Calculated properties

When PbGeC2 in P-4m2, tetragonal is calculated with HSE06@PBE, the computed energy band gap is 1.1 eV. We ran rev-vdW-DF2 on IrPt3 in P4/mmm, tetragonal (shear strain of +2.4% between the [100] and [001] directions) and found that its computed energy band gap is 0.0 eV. We ran MS2 on tetragonal silver thiogallate (under biaxial strain of +2% in the (001) plane, other dimensions fixed) and found that its computed energy band gap is 1.1 eV. In experiments on unstrained AgGaS2 (I-42d), the band gap is 2.64 eV (optical absorption edge). When Tl2SnPbI6 in P4/mmm, tetragonal is calculated with GW (G0W0 from PBE), the computed energy band gap is 0.8 eV. When LuTa3O9 in P21/m, monoclinic (ε_biax = -2.25% in the (100) plane) is calculated with LAK, the computed energy band gap is 4.3 eV. When Ca2CrO2Cl2 in I4/mmm, tetragonal is calculated with PBEsol (remark: not the ground state), the computed energy band gap is 0.4 eV. We ran PBE on CoIrSi2 in P21, monoclinic and found that its computed energy band gap is 0.0 eV. When Li2HfO3 (lithium hafnate) in C2/c, monoclinic is calculated with mBJ, the computed energy band gap is 6.1 eV.